EuSi2 (I41/amd): theory against experiment

### Lattice constant c
| source | value | notes |
|---|---|---|
| DFT (PBEsol) | 13.71 Å | calculated |
| DFT (PBE) | 13.7 Å | calculated |
| expt. | 13.65 Å | diffraction |
| expt. | 13.704 Å | α-ThSi2 type, single crystal, single-crystal X-ray diffraction |
| expt. | 13.66 Å | α-ThSi2 type |

### Density
| source | value | notes |
|---|---|---|
| DFT (PBEsol) | 5.885 g/cm³ | calculated |
| DFT (r2SCAN) | 5.55 g/cm³ | calculated |
| DFT (PBE) | 5.606 g/cm³ | calculated |
| expt. | 5.46 g/cm³ | tetragonal |
| expt. | 5.5 g/cm³ | tetragonal, theoretical density |

### Lattice constant a
| source | value | notes |
|---|---|---|
| DFT (PBEsol) | 4.14 Å | calculated |
| DFT (PBE) | 4.242 Å | calculated |
| expt. | 4.29 Å | α-ThSi2 type |